Simulation summary

barium manganese tungstate [#139] by AK13 (remark: not the ground state) => maximum site-projected spin moment 4.582 μB [measured: Ba2MnWO6 (Fm-3m): ordered moment = 4.5 μB (for Mn, give or take 0.1, at 2 K, by neutron diffraction, on a powder)]
Sn2V2S7Se [#156], on the lattice of Nb2Sn2S7Se by r2SCAN+rVV10 => maximum site-projected spin moment 1.304 μB